Task: estimate the DFT-r2SCAN result for Cr4 Fe1 Mn1 O8 [Imm2, orthorhombic].
Answer: largest spin moment on one atom 4.440 μB

Q: What does PBE+D3 give for Bi1 F1 In2 [P4/nmm, tetragonal]?
A: The theoretical band gap is 0.00 eV.

Q: What does SevenNet-0 (machine-learned potential) give for In2AlN3 [Cmc21] (+2% biaxial strain in the (001) plane)?
A: The volume is 14.4 Å³/atom.

Q: What does HSE06@PBE give for Mg1 Se2 Zn1 [P3m1, trigonal]?
A: The theoretical smallest direct gap is 2.656 eV.

Q: What does DFT-PBEsol give for Ge1 Si7 [R3, rhombohedral]?
A: The density of states within about 0.2 eV of the Fermi level is 0.104 states/eV per atom.

Q: What does DFT-r2SCAN give for Pt1 S4 Ta1 [P2/m, monoclinic]?
A: The density of states within about 0.2 eV of the Fermi level is 0.569 states/eV per atom.

Task: estimate the PET-OMat-S (machine-learned potential) result for gallium(III) selenide [P6₁22, hexagonal] (at 1.5 GPa).
Answer: volume 25.1 Å³/atom
Measurements on Ga2Se3 (Cc) at ambient pressure find a volume of 24.56 Å³/atom (diffraction).

Q: What does DFT-PBE give for nickel monoboride [Pm3̄m, cubic]?
A: The elastic constant C44 is 79.61 GPa, the Poisson's ratio (Hill average) is 0.393, the longitudinal speed of sound in a polycrystal is 7.074 km/s, the transverse speed of sound in a polycrystal is 2.972 km/s and the elastic Debye temperature is 501.0 K.

Task: estimate the DFT-PBEsol result for Mn2Ni4ZnGe [C2/m] (+2.4% uniaxial strain along [001]).
Answer: lattice constant a 7.591 Å, lattice constant b 3.727 Å, lattice constant c 7.588 Å, density 8.627 g/cm³, mean distance to the nearest neighbour 2.471 Å and shortest distance from Mn to its first shell of neighbours 2.465 Å

Q: What does DFT-PBE give for TiWO5 [Amm2] (+2.4% biaxial strain in the (010) plane, other dimensions held) (remark: doubtful)?
A: The shortest distance from W to its first shell of neighbours is 1.831 Å.

Task: estimate the HSE06@PBE result for Al2 La1 Lu1 O6 [P3̄m1, trigonal] (+2.25% biaxial strain in the (11-20) plane).
Answer: theoretical band gap 5.06 eV

Task: estimate the GFN1-xTB (tight binding) result for In5P2As3 [R3m] (-0.75% biaxial strain in the (11-20) plane).
Answer: energy relative to the unstrained cell 0.800 meV/atom and mean in-plane stress, positive in tension -0.626 GPa